Computed values

* monoclinic AlHF2 in Cc, No. 9: DFT-r2SCAN total magnetic moment per atom 0.0 μ_B/atom
* tetragonal In(HCO2)2(OH) in I-42d, No. 122: DFT-r2SCAN hole polaron level above the VBM 3.81 eV, self-trapping energy for holes 1.06 eV
* trigonal TmCuTe2 in P3m1, No. 156: DFT-HSE06 (remark: 4f levels left out) calculated Eg^dir 2.14 eV
* LaSBr in P21/c: DFT-r2SCAN average volume per atom 30 Å³ per atom
* AlSb with 40% AlAs, doped with 10^19 cm⁻³ Be, grown at 600 °C with anion share 0.5: VASP (PBEsol with hybrid band edges) log10 of the p-type carrier density in 1/cm³ 18.93, log10 of the solubility limit in cm⁻³ 18.21, dopant supersaturation 0.265 eV
* orthorhombic WOs2 in Cmcm, No. 63: DFT-r2SCAN total magnetic moment per atom 0.0 μ_B/atom
* orthorhombic BaSr2Pt3 in Cmcm, No. 63: r2SCAN+rVV10 formation energy per atom -0.8 eV atom⁻¹
* tetragonal Li2CaGeO4 in I-42m, No. 121: DFT-r2SCAN average volume per atom 11 Å³ per atom; vs expt.: volume 10.89 Å³/atom (diffraction)
* AlB2-type ThNi2: r2SCAN+rVV10 average volume per atom 18 Å³ per atom; vs expt.: volume 17.50 Å³/atom (diffraction)
* trigonal TlHf2Te4 in P-3m1, No. 164, spin-paired calculation: r2SCAN+rVV10 calculated density 8.36 g cm⁻³, cohesive energy 4.51 eV atom⁻¹, density of states at the Fermi level 0.421 per eV per atom
* Si: silicon with 2 B added and 3 Si removed, in charge state −1, structure 38d388: our DFT code (PBEsol) energy difference ΔE with respect to the starting configuration -0.30 eV
* monoclinic Ca3MgV2O9 in C2/c, No. 15: DFT-r2SCAN average volume per atom 11 Å³ per atom
* tetragonal K2HgO2 in I4/mmm, No. 139: r2SCAN+rVV10 average volume per atom 21 Å³ per atom; vs expt.: volume 21.47 Å³/atom (diffraction)
* hexagonal La2Os2I in P-6m2, No. 187, face: (0 0 1): DFT-r2SCAN ⟨γ⟩_Wulff 0.66 J/m², largest {hkl} Wulff area fraction 43 %, equilibrium morphology flatness 2.6, elongation of the equilibrium crystal shape 1, Wadell sphericity of the Wulff polyhedron 0.81, formation energy at a particle size of 5 nm -0.526 eV atom⁻¹
* Al2O3: α-Al2O3 with 1 Hf added, and 1 Al and 2 O removed, in charge state +1, structure d2d505: DFT-r2SCAN energy difference ΔE with respect to the starting configuration 0.15 eV
* hexagonal LaRhPb in P-62m, No. 189: DFT-r2SCAN average volume per atom 24 Å³ per atom
* rhombohedral Ba3Gd2Lu2O9 in R3, No. 146: DFT-r2SCAN calculated band gap Eg 3.7 eV
* tetragonal LaNiAsO in P4/nmm, No. 129: DFT-PBE formation energy per atom -1.9 eV atom⁻¹
* PtAl2 (C1) for Al richness = 0.75: DFT-PBE Φ_avg 4.18 eV, averaged surface stress -0.466 N/m
* tetragonal BaIn2Te4 in P4/nbm, No. 125: r2SCAN+rVV10 average volume per atom 37 Å³ per atom
* orthorhombic Ho4NiBi3 in Pmm2, No. 25, spin-paired calculation: DFT-r2SCAN calculated density 9.69 g cm⁻³, density of states at the Fermi level 0.414 per eV per atom
* IrSnSb in F-43m: DFT-r2SCAN calculated band gap Eg 0.0 eV
* tetragonal DyPdAuSi2 in I-4m2, No. 119: DFT-r2SCAN average volume per atom 18 Å³ per atom
* orthorhombic SrCu2SiSe4 in Ama2, No. 40: r2SCAN+rVV10 total magnetic moment per atom 0.0 μ_B/atom